| crystal | space group | case | functional | remark | result | expt. |
|---|---|---|---|---|---|---|
| frankdicksonite (BaF$_{2}$) | - | -1% (110) biaxial strain | PBE | - | volume 20.4 Å³/atom | unstrained BaF2 (Fm-3m): volume = 19.86 Å³/atom (diffraction) |
| rutile TaO$_{2}$ | No. 136 | - | PBEsol | - | lattice constant a 4.958 Å; lattice constant c 2.850 Å; density 10.10 g/cm³; mean distance to the nearest neighbour 2.007 Å; shortest distance from O to its first shell of neighbours 2.007 Å; longest distance from O to its first shell of neighbours 2.068 Å | a = 4.709, c = 3.065 Å (tetragonal), density = 10 g/cm³ (tetragonal, 298 K) |
| Sc$_{2}$GaN$_{3}$ | No. 164 | - | SevenNet-0 (machine-learned potential) | - | bulk modulus 205 GPa | - |
| marcasite-type RuAs$_{2}$ | - | uniaxially strained by +0.75% along [010] | PBEsol | without LO-TO splitting | top optical phonon 302 cm-1 | - |
| MnS | No. 194 | - | PBE | - | largest spin moment on one atom 3.934 μB | MnS (α, Fm-3m): ordered moment = 5 μB (for Mn, low temperature, neutron diffraction) |
| C15 TiCo2 | Fd-3m | +3% uniaxial strain along [001] | PBE | - | density of states at the Fermi level 1.552 states/eV per atom; energy relative to the unstrained cell 7.799 meV/atom; uniaxial stress, positive in tension 6.603 GPa | - |
| WVSe2Te2 | P-6m2 | spins ferromagnetic | PBEsol | - | net moment 0.12 μB/atom | - |
| cubic RbCdF$_{3}$ | - | - | PBEsol | without LO-TO splitting | top optical phonon 418 cm-1 | - |
| Li3AgCl3Br | I4mm | -1% uniaxial strain along [110] | PBE | - | volume 20.4 Å³/atom | - |
| InS | - | sheet | PBE | - | calculated band gap 1.67 eV | - |
| NbIr$_{2}$ | No. 181 | at p = 4.5 GPa | PBE | - | density of states within about 0.2 eV of the Fermi level 1.021 states/eV per atom | - |
| SnZr$_{2}$O$_{6}$ | No. 5 | - | r2SCAN | - | calculated smallest direct gap 4.372 eV | - |
| PbTiO$_{2}$S | No. 99 | - | PBEsol | - | volume 16.4 Å³/atom | - |
| YSc$_{2}$N$_{3}$ | No. 71 | - | PBEsol | - | energy of formation -1.97 eV/atom | - |
| WMoS$_{3}$Se | No. 8 | +0.75% (100) biaxial strain | r2SCAN+D3(BJ) | - | calculated smallest direct gap 1.604 eV | - |
| Bi$_{2}$Sb$_{2}$P$_{3}$Cl$_{3}$ | No. 8 | - | PBEsol | - | volume 28.5 Å³/atom | - |